Crystal & Symmetry & Method & Remark & Volume [Å³/atom] & observed \\
\hline
NdMn2Si2 & I4/mmm & PBEsol & - & 15.7 & volume 16.98 Å³/atom (diffraction) \\
HfSiC2 & P3m1 & SevenNet-l3i5 (machine-learned potential) & - & 13.3 & - \\
Mo3ReS5Se3 & Pm & GFN1-xTB (tight binding) & doubtful: it relaxed to a cell whose proportions differ from the given one's by over 8% & 18.4 & - \\
WReS$_4$ & P$\bar{6}$m2 & LDA & - & 16.8 & - \\